Computed values

cesium thallium bromide Cs₂TlBr₃ (space group Immm) / PBEsol / E_form -1.55 eV/atom
WMnFeAl intermetallic (space group F4̄3m) / WC / E_form -0.25 eV/atom
Cu₄NiAl₅ intermetallic (space group P4/mmm) / optB88-vdW (remark: doubtful: it includes the strain energy of another functional's geometry) / E_form -0.25 eV/atom
Co2NiIn (space group P4/mmm) / LDA / E_form 0.12 eV/atom
AuAg (space group P4/nmm) / PET-MAD-S 1.6 (machine-learned potential) / E_form 0.00 eV/atom [lab value: Ag0.5Au0.5 (alloy, Fm-3m): formation enthalpy = -0.95 kcal/mol, or -0.0412 eV/atom (solid solution)]
sodium lanthanum lead oxide NaLaPb₂O₆ (space group P4/mmm) / PBEsol / E_form -1.61 eV/atom
magnesium titanium carbide MgTi₂C (space group R3m) / RPA@PBEsol (remark: doubtful: it includes the strain energy of another functional's geometry) / E_form -0.48 eV/atom
aluminum indium chromium oxide AlInCr₂O₈ (space group P3̄m1) / r2SCAN / E_form -1.96 eV/atom
tin mercury beryllium selenide SnHg₂Be₃Se₆ (space group C2) / r2SCAN / E_form -0.39 eV/atom
Ca4TiRuO8 (space group Cmmm) / MACE-MPA-0 (machine-learned potential) / E_form -2.72 eV/atom
hafnium zirconium tungsten nitride Hf₂ZrW₃N₆ (space group P6̄2m) / LDA / E_form -1.32 eV/atom
Cu₃SbSe₄ (space group Pc) / PBEsol / E_form -0.11 eV/atom [lab value: Cu3SbSe4 (I-42m): formation enthalpy = -178.6 kJ/mol, or -0.2314 eV/atom (powder, 298 K, EMF)]